Simulation summary

Within revPBE, Al2AsSb (P-4m2) (remark: doubtful) is found to have a mean electronic relative permittivity of 11.23 and a long-wavelength refractive index (mean over directions) of 3.351. TlF (Pm-3m) was studied in DFT (PBEsol), where its mean electronic relative permittivity equals 5.942, its long-wavelength refractive index (mean over directions) equals 2.438 and its birefringence (extraordinary less ordinary index) equals 0.000. When TlF (Pbcm) is measured, the refractive index is 2.055 (at 589 nm). MgScGaSnN4 (Pm) (+1.2% biaxial strain in the (100) plane) was studied in DFT (PBEsol) (remark: doubtful), where its mean electronic relative permittivity equals 6.456. NaICl2 (R-3m) was studied in DFT-LDA, where its mean electronic relative permittivity equals 4.088, its long-wavelength refractive index (mean over directions) equals 2.022 and its birefringence (extraordinary less ordinary index) equals 0.662. InGa2N3 (I-4m2) was studied in DFT (PBEsol) (remark: doubtful), where its mean electronic relative permittivity equals 7.230 and its long-wavelength refractive index (mean over directions) equals 2.689. As measured, InGa2N3 (alloy, P63mc) has an electronic permittivity of 5.48 (film, NIR-UV spectroscopic ellipsometry). ordered Sn0.5Ge0.5O2 (Cmmm) ((001) in-plane biaxial strain of -2%) was studied in DFT (PBEsol) (remark: doubtful), where its mean electronic relative permittivity equals 4.546. Within DFT-LDA, TiAsCl (P3m1) (remark: doubtful) is found to have a mean electronic relative permittivity of 22.06. Within PBE+D3(BJ), B1 AlN (+2.4% shear deformation between [001] and [110]) is found to have a mean electronic relative permittivity of 5.148. In the lab, unstrained AlN (P63mc) shows an electronic permittivity of 4.6.